crystal	symmetry	functional	E_form [eV/atom]	expt.
δ-SnAu	No. 194	r2SCAN+D3(BJ)-ATM	-0.14	formation enthalpy = -30.8 kJ/mol (solution calorimetry)